Simulation summary

crystal  space group  functional  atomic volume [Å³ per atom]  observed
Ta12Ge2C11  #164  DFT (r2SCAN)  12.0  -
Fe2Ni7  #162  DFT (r2SCAN)  10.8  -
hcp indium  #194  r2SCAN+rVV10  25.8  In (I4/mmm): volume 25.49 Å³/atom (diffraction)
ThSbF  #187  r2SCAN+rVV10  22.8  -
CsCuSnSe3  #63  r2SCAN+rVV10  27.5  -
CsW2O6F  C2  r2SCAN+rVV10  15.9  -
Zr9Ga2C6  #162  DFT (r2SCAN)  16.1  -
Sc3HfSn8  #21  DFT (r2SCAN)  23.1  -
LuTa4Re3Os2  R-3m  DFT (r2SCAN)  16.4  -
Ca7SnNb8F48  #8  DFT (r2SCAN)  18.6  -
Na2Se2O5  #11  DFT (r2SCAN)  15.2  -
Rh3PtGe4  #6  revTPSS  15.1  -